Computed values

Formula & Symmetry & Case & Theory & V/N [Å³/atom] & experiment \\
\hline
L12 trinickel aluminide & - & - & PET-OMat-S (machine-learned potential) & 11.2 & - \\
Ag1 Cd3 Ta6 & Amm2 & - & GGA-PBEsol & 18.3 & - \\
Be2 N2 Sr1 & I4/mcm & - & LDA & 11.4 & volume = 11.93 Å³/atom (diffraction) \\
Cu7Si & Fm-3m & - & WC & 11.6 & - \\
Ac1 La1 S3 Se1 Tl2 & Pm & - & GGA-PBEsol & 29.7 & - \\
CrB-type YGe & Cmcm & (001)-plane biaxial strain: -1.6% & HSE & 22.1 & - \\
Lu1 N3 Y2 & Imm2 & - & r²SCAN & 17.7 & - \\
ordered In0.5Al0.5Ge & P4/mmm & - & GGA-PBEsol & 20.0 & - \\